DFT-LDA run on trigonal Ga2AlSb3 [#156] finished: volume = 28 Å³ per atom
GGA-PBEsol run on Pt2Pb7Sn [Cm], -1% biaxial strain in the (001) plane finished: energy relative to the unstrained cell = 1.791 meV/atom, mean in-plane stress, positive in tension = -1.070 GPa
AM05 run on hexagonal WC [#187] finished: density of states within about 0.2 eV of the Fermi level = 0.145 states/eV per atom
MACE-MPA-0 (machine-learned potential) run on orthorhombic ScTaO4 [#65], ε_biax = -3.6% in the (001) plane finished: volume = 12 Å³ per atom
SCAN run on MoSSe, sheet finished: ionization potential = 5.8 eV
MACE-MPA-0 (machine-learned potential) run on 19H-SiC [#156], +3% strain applied along the [0001] axis finished: energy relative to the unstrained cell = 14.88 meV/atom, uniaxial stress, positive in tension = 14.72 GPa
GGA-PBEsol run on ilmenite-type MgSnO3 [#148], +0.75% strain applied along the [0001] axis finished: volume = 11 Å³ per atom
mBJ run on rhombohedral ordered In0.25Al0.75P [#160] finished: mean electron mass = 0.39 electron masses
r2SCAN meta-GGA run on trigonal In6N5P [#156], ε_biax = +1.6% in the (0001) plane finished: volume = 17 Å³ per atom
GGA-PBEsol run on vacancy-ordered double perovskite Cs2PtCl6 [Fm-3m], +0.75% biaxial strain in the (001) plane (remark: doubtful) finished: hole mass (harmonic mean over directions) = 3.237 m_e
DFT-LDA run on tetragonal ZrSi5N8 [#82] finished: lattice constant a = 6.648 Å, lattice constant c = 6.536 Å, density = 3.951 g/cm³, mean distance to the nearest neighbour = 1.747 Å, shortest distance from Si to its first shell of neighbours = 1.696 Å, longest distance from Si to its first shell of neighbours = 1.801 Å
HSE03 run on hexagonal BN [#187] finished: calculated smallest direct gap = 5.572 eV [experimental value: BN (hexagonal (layered), P63/mmc): smallest direct gap 6.42 eV (film, 300 K, photocurrent excitation spectroscopy)]
PET-OMat-S+D3(BJ) (machine-learned potential) run on rhombohedral YIn2GaO6 [#146], +1% strain applied along the [1-100] axis finished: energy relative to the unstrained cell = 0.595 meV/atom, uniaxial stress, positive in tension = 1.599 GPa
EAM (force field) run on B2 W0.5Mo0.5, under 6 GPa pressure finished: volume = 16 Å³ per atom
rVV10 run on orthorhombic WMo3Se4Te4 [#44], +2.25% biaxial strain in (010), no Poisson relaxation finished: hole mass (harmonic mean over directions) = 1.187 m_e, mean in-plane stress, positive in tension = 3.431 GPa
DFT-LDA run on orthorhombic ordered Ge0.5Si0.5O2 [#65], [001], [010] shear strain component = +1.5% finished: lowest optical phonon at the zone centre (negative if imaginary) = 181.4 cm⁻¹, mean electronic relative permittivity = 3.842, long-wavelength refractive index (mean over directions) = 1.960
DFT-LDA run on gamma-ZrH [#131], under 6 GPa pressure finished: lowest optical phonon at the zone centre (negative if imaginary) = 147.6 cm⁻¹
rev-vdW-DF2 run on trigonal TiSn2S3Se3 [#156] (remark: doubtful) finished: density of states within about 0.2 eV of the Fermi level = 0.096 states/eV per atom
GGA-PBEsol run on hexagonal La2O3 [#191], ε_biax = -2% in the (0001) plane finished: lowest optical phonon at the zone centre (negative if imaginary) = 81.71 cm⁻¹, mean electronic relative permittivity = 3.776, long-wavelength refractive index (mean over directions) = 1.943 [experimental value: unstrained La2O3 (P-3m1): electronic permittivity 4 (from refractive index squared), refractive index 1.89 (at 2000 nm)]
GGA-PBEsol run on trigonal TiSnSe [#156] finished: energy of formation = -0.6 eV per atom
TPSS run on trigonal Mg4Ta2S9 [#165] finished: energy of formation = -1.2 eV per atom
rev-vdW-DF2 run on GaAlO3 [Cm], +3% uniaxial strain along [001], other dimensions held finished: mean electron mass = 0.31 electron masses
GGA-PBE run on monoclinic MgZn3S2Se2 [#6] finished: volume = 23 Å³ per atom
DFT-LDA run on InGaSeTe [Cm] finished: volume = 26 Å³ per atom
GGA-PBE run on monoclinic GeSi2 [#12], -1.5% strain applied along the [100] axis finished: lattice constant a = 14.40 Å, lattice constant b = 3.929 Å, lattice constant c = 9.417 Å, density = 3.342 g/cm³, mean distance to the nearest neighbour = 2.381 Å, shortest distance from Si to its first shell of neighbours = 2.358 Å
MACE-MPA-0 (machine-learned potential) run on rhombohedral NiBi2SnO6 [#146] finished: lowest optical phonon at the zone centre (negative if imaginary) = 84.01 cm⁻¹
r2SCAN meta-GGA run on orthorhombic CoPd3Ge2 [#38] finished: net moment = 0.3 μB per atom
HSE06 hybrid DFT run on rhombohedral CuBiSbCl [#160], under 1 GPa pressure finished: calculated smallest direct gap = 1.429 eV
MACE-MPA-0+D3(BJ) (machine-learned potential) run on Y2Te2S [R-3m] finished: lowest optical phonon at the zone centre (negative if imaginary) = 51.14 cm⁻¹
GGA-PBEsol run on hexagonal CuIn2SnO6 [#187] finished: density of states within about 0.2 eV of the Fermi level = 0.199 states/eV per atom, spin polarisation near the Fermi level = 50.18 %, largest spin moment on one atom = 0.536 μB
PET-OMat-S (machine-learned potential) run on rutile-type CrO2, ε_biax = -0.8% in the (110) plane finished: volume = 10 Å³ per atom [experimental value: unstrained CrO2 (P42/mnm): volume 9.50 Å³/atom (diffraction)]
PET-OMat-S (machine-learned potential) run on monoclinic Co10Pt5Ni [#6] finished: shear modulus (Hill average) = 80.27 GPa, Young's modulus (Hill average) = 207.1 GPa